[HSE06] TlSnSbBr6 in P312, No. 149, -1.2% biaxial strain in the (0001) plane: a-axis lattice constant = 7.396 Å, cell parameter along the c axis = 7.454 Å, mass per unit volume = 4.347 g/cm³, mean nearest-neighbour (NN) spacing = 2.892 Å, smallest first-neighbour distance of antimony = 2.810 Å, longest Sb bond length in the first coordination shell = 2.810 Å
[HSE06] CuBSSe in Cc, No. 9: a-axis lattice constant = 7.327 Å, unit cell dimension b = 7.326 Å, cell parameter along the c axis = 5.816 Å, mass per unit volume = 4.970 g/cm³, mean nearest-neighbour (NN) spacing = 2.058 Å, lattice angle β of the conventional cell = 127.5 °
[r2SCAN] orthorhombic barium disilicide: a-axis lattice constant = 9.048 Å, unit cell dimension b = 6.751 Å, cell parameter along the c axis = 11.60 Å, mass per unit volume = 3.627 g/cm³, mean nearest-neighbour (NN) spacing = 2.732 Å [measured: a = 8.92, b = 6.75, c = 11.57 Å (diffraction, on the paper's own axes), density 3.54 g/cm³ (orthorhombic BaSi2 type)]
[PBEsol] LaF3 in P63/mmc, -2% uniaxial strain along [0001]: a-axis lattice constant = 4.141 Å, cell parameter along the c axis = 7.136 Å, mass per unit volume = 6.140 g/cm³, mean nearest-neighbour (NN) spacing = 2.365 Å, smallest first-neighbour distance of fluorine = 2.357 Å, longest F bond length in the first coordination shell = 2.680 Å [measured: unstrained LaF3 (P-3c1): density 5.94 g/cm³ (given as specific gravity); unstrained LaF3 (tysonite, hexagonal, P63/mmc): a = 4.148, c = 7.354 Å]
[r2SCAN] Ti3TaAl2N2 in P-3m1, No. 164: a-axis lattice constant = 2.971 Å, cell parameter along the c axis = 27.72 Å, mass per unit volume = 6.371 g/cm³, mean nearest-neighbour (NN) spacing = 2.287 Å, smallest first-neighbour distance of aluminum = 2.816 Å, longest Al bond length in the first coordination shell = 2.971 Å
[r2SCAN] Ti2Pt3Ni3 in Pmmm, No. 47, -1% uniaxial strain along [010]: a-axis lattice constant = 3.730 Å, unit cell dimension b = 3.758 Å, cell parameter along the c axis = 7.587 Å, mass per unit volume = 13.38 g/cm³, mean nearest-neighbour (NN) spacing = 2.622 Å, smallest first-neighbour distance of platinum = 2.608 Å
[r2SCAN] ZnMn2SnO6 in R3, No. 146, spins ferromagnetic: a-axis lattice constant = 5.158 Å, cell parameter along the c axis = 14.02 Å, mass per unit volume = 6.015 g/cm³, mean nearest-neighbour (NN) spacing = 1.973 Å
[PBEsol] Co2AgCu in R-3m, No. 166, spins parallel: a-axis lattice constant = 2.581 Å, cell parameter along the c axis = 25.72 Å, mass per unit volume = 9.713 g/cm³, mean nearest-neighbour (NN) spacing = 2.520 Å